Compound & Space group & Case & Method & Result & experiment \\
\hline
TiSi2C3 & P3m1 & - & PBE & computed minimum vertical band gap 0.672 eV & - \\
PrBi2O4I & P4/mmm & +1% uniaxial strain along [100] & PBEsol & magnetization M 0.23 μB/atom & - \\
rock-salt MgTe & - & - & GW (G₀W₀@PBE) & computed minimum vertical band gap 3.154 eV & MgTe (F-43m): band gap = 3.5 eV (quoted in the Experimental column of Table 1) \\
Al3CuNiCo & Pm & ε_biax = -0.75% in the (010) plane & MACE-MPA-0 (machine-learned potential) & energy relative to the unstrained structure 0.767 meV per atom; direction-averaged in-plane stress σ_ip (positive for tension) -1.330 GPa & - \\